Computed values

According to r2SCAN+U+rVV10, FeSO₄·4H₂O in No. 14 has a calculated Eg (direct) of 3.63 eV.
According to HSE, ordered Ge₀.₅Si₀.₅O₂ in No. 20 has a calculated Eg (direct) of 6.43 eV.
According to HSE, MgZrN₂ in No. 141 has a calculated Eg (direct) of 1.60 eV.
At the r²SCAN level, CaTi₂SnO₆ in No. 25 shows a calculated Eg (direct) of 2.27 eV.
According to HSE, LiSrN in No. 131 has a calculated Eg (direct) of 1.74 eV.
At the HSE level, LiLa4CuO8 in Cmmm shows a calculated Eg (direct) of 2.76 eV and a calculated band gap in the presence of spin-orbit coupling of 2.63 eV.
According to HSE, Ruddlesden-Popper SrLa2Al2O7 in I4/mmm has a calculated Eg (direct) of 4.65 eV.
At the HSE level, NaCaAs3O9 in P-1 shows a calculated Eg (direct) of 5.18 eV.
According to HSE, BaCaBiF₇ in No. 14 has a calculated Eg (direct) of 7.09 eV.
According to HSE, ZnIn₂SnP₄ in No. 121 has a calculated Eg (direct) of 1.46 eV and a calculated band gap in the presence of spin-orbit coupling of 1.43 eV.
According to HSE, Ca₃V₂O₇ in No. 36 has a calculated Eg (direct) of 2.43 eV, a volumetric mass density of 4.02 g/cm³ and a formation energy ΔEcp relative to the most competing phases of 21 meV per atom.
According to HSE, half-Heusler ZrIrAs has a calculated Eg (direct) of 1.06 eV.
Experiment gives BaF2 (Fm-3m) a smallest direct gap of 11.0 eV (far-UV reflectance) and a band gap of 10.6 eV (probably a direct gap, at 298 K, by two-photon absorption). At the HSE level, cubic barium difluoride in No. 225 shows a calculated Eg (direct) of 8.87 eV and a calculated band gap in the presence of spin-orbit coupling of 8.74 eV.
At the HSE level, BaZrTe₃ in No. 62 shows a calculated Eg (direct) of 0.29 eV.
At the HSE level, rubidium cyanamide (Rb₂CN₂) in No. 12 shows a calculated Eg (direct) of 4.17 eV and a calculated band gap in the presence of spin-orbit coupling of 4.17 eV.
At the HSE level, NaH₅P₂O₆ in No. 9 shows a calculated Eg (direct) of 8.10 eV.
According to HSE, Na2Mn2S3 in C2/c has a calculated Eg (direct) of 3.53 eV.
At the HSE level, arsenopyrite-type OsAsS shows a calculated Eg (direct) of 2.16 eV.
According to HSE, caesium hypophosphite (CsH₂PO₂) in No. 62 has a calculated Eg (direct) of 6.84 eV.
At the HSE level, Mo2Te3Se in P3m1 shows a calculated Eg (direct) of 1.13 eV.
At the HSE level, ZnVAs₂S₆ in No. 5 shows a calculated Eg (direct) of 1.98 eV.
As measured, MgTe (F-43m) has a band gap of 3.6 eV. According to HSE, zinc-blende magnesium telluride has a calculated Eg (direct) of 3.27 eV.
At the r²SCAN level, calcium monoaluminate (CaAl₂O₄) in No. 20 shows a calculated Eg (direct) of 4.47 eV.
At the HSE level, ferrous molybdate (FeMoO₄) in No. 2 shows a calculated Eg (direct) of 2.00 eV.
At the HSE level, BiGaSe3 in P21/m shows a calculated Eg (direct) of 1.08 eV and a calculated band gap in the presence of spin-orbit coupling of 0.59 eV.
At the HSE level, Sr₂BeO₃ in No. 15 shows a calculated Eg (direct) of 5.26 eV and a calculated band gap in the presence of spin-orbit coupling of 5.20 eV.
According to HSE, Ba₂LaCu₂TaO₈ in No. 123 has a calculated Eg (direct) of 3.19 eV, a volumetric mass density of 7.42 g/cm³ and a formation energy ΔEcp relative to the most competing phases of -11 meV per atom.
As measured, MgGa2Se4 (I-4) has a band gap of 2.96 eV (defect chalcopyrite-like, tetragonal, powder, 300 K, UV-Vis-NIR diffuse reflectance). According to r²SCAN, MgGa2Se4 in I-4 has a calculated Eg (direct) of 2.48 eV.
At the HSE level, Sc₂TeS₂ in No. 70 shows a calculated Eg (direct) of 0.68 eV.
At the HSE level, PbMgO₃ in No. 148 shows a calculated Eg (direct) of 2.62 eV.
According to HSE, Ag₂InBO₄ in No. 82 has a calculated Eg (direct) of 1.76 eV.
At the HSE level, MgGa₂GeN₄ in No. 121 shows a calculated Eg (direct) of 3.43 eV.